First-principles data

We ran DFT-LDA on substitutional Tl on the In site (Tl_In) (site 1 of 2) in monoclinic InVO4 (No. 12) (sublattice concentration 1/4) and found that its theoretical largest energy gap near the Fermi level is 2.458 eV and its theoretical ε(lowest unoccupied) − ε(highest occupied) is 2.458 eV.

When substitutional Cd on the Pt site (CdPt) in pyrite-type PtN2 (sublattice concentration 1/16) is calculated with r2SCAN meta-GGA, the theoretical largest energy gap near the Fermi level is 0.855 eV and the theoretical ε(lowest unoccupied) − ε(highest occupied) is 0.000 eV.

When orthorhombic GeSi2 (No. 38) is calculated with DFT (PBEsol), the theoretical largest energy gap near the Fermi level is 0.231 eV and the theoretical ε(lowest unoccupied) − ε(highest occupied) is 0.231 eV.

We ran DD-RSH-CAM on substitutional Sr on the Ba site (SrBa) (7-fold site) in orthorhombic Ba2MgAs2 (No. 36) (sublattice concentration 1/12) and found that its theoretical largest energy gap near the Fermi level is 1.546 eV and its theoretical ε(lowest unoccupied) − ε(highest occupied) is 1.546 eV.

When substitutional Ag on the Sr site (AgSr) in orthorhombic SrZrO3 (No. 62) (sublattice concentration 1/8) is calculated with EV93, the theoretical largest energy gap near the Fermi level is 3.528 eV and the theoretical ε(lowest unoccupied) − ε(highest occupied) is 0.357 eV.

When substitutional Si on the In site (SiIn) in orthorhombic Ag2BiInS4 (No. 31) (sublattice concentration 1/4) is calculated with HSE06 hybrid DFT, the theoretical largest energy gap near the Fermi level is 1.477 eV and the theoretical ε(lowest unoccupied) − ε(highest occupied) is 0.000 eV.

When cubic CsCdCl3 (Pm-3m) is calculated with DD-RSH-CAM, the theoretical largest energy gap near the Fermi level is 4.961 eV and the theoretical ε(lowest unoccupied) − ε(highest occupied) is 4.961 eV. Measurements on CsCdCl3 (P63/mmc) find an optical gap of 4.75 eV (optical absorption).

We ran HSE06 hybrid DFT on monoclinic Sc3InAl2N6 (No. 8) and found that its theoretical largest energy gap near the Fermi level is 2.467 eV and its theoretical ε(lowest unoccupied) − ε(highest occupied) is 2.467 eV.

When Ga substituting for Al in In2AlBP4 (Amm2) (1 in 4) is calculated with HSE06 hybrid DFT, the theoretical largest energy gap near the Fermi level is 0.984 eV and the theoretical ε(lowest unoccupied) − ε(highest occupied) is 0.984 eV.

When orthorhombic Zr2Pt2GaSb (No. 43) is calculated with HSE06 hybrid DFT, the theoretical largest energy gap near the Fermi level is 1.422 eV and the theoretical ε(lowest unoccupied) − ε(highest occupied) is 1.422 eV.

When substitutional Ge on the O site (GeO) (next to 1 Ti) in monoclinic BaTiO3 (No. 6) (sublattice concentration 1/18) is calculated with r2SCAN meta-GGA, the theoretical largest energy gap near the Fermi level is 1.417 eV and the theoretical ε(lowest unoccupied) − ε(highest occupied) is 0.615 eV. As measured, undoped BaTiO3 (tetragonal, P4mm) has a band gap of 3.3 eV.

We ran HSE06 hybrid DFT on P substituting for Se in CdAl2S3Se (P1) (1 in 5) and found that its theoretical largest energy gap near the Fermi level is 2.193 eV, its theoretical ε(lowest unoccupied) − ε(highest occupied) is 2.193 eV, its total spin magnetic moment of the cell is 1 μ_B and its maximum site-projected spin moment is 0.480 μ_B.

We ran PBEsol+D3(BJ) on cubic K2LiGaF6 (No. 225) and found that its theoretical largest energy gap near the Fermi level is 6.489 eV and its theoretical ε(lowest unoccupied) − ε(highest occupied) is 6.489 eV.

When a neutral N vacancy in MgScNO (P4/mmm) (32-atom cell) is calculated with HSE06 hybrid DFT, the theoretical largest energy gap near the Fermi level is 1.113 eV and the theoretical ε(lowest unoccupied) − ε(highest occupied) is 0.000 eV.

When substitutional Co on the As site (CoAs) (6-fold site) in α-As2Te3 (sublattice concentration 1/12) is calculated with HSE06 hybrid DFT, the theoretical largest energy gap near the Fermi level is 0.876 eV and the theoretical ε(lowest unoccupied) − ε(highest occupied) is 0.876 eV. As measured, undoped As2Te3 (monoclinic, C2/m) has a band gap of 1.0 eV (0 K).

When monoclinic InGa4P4As (No. 8) is calculated with HSE06 hybrid DFT, the theoretical largest energy gap near the Fermi level is 2.085 eV and the theoretical ε(lowest unoccupied) − ε(highest occupied) is 2.085 eV.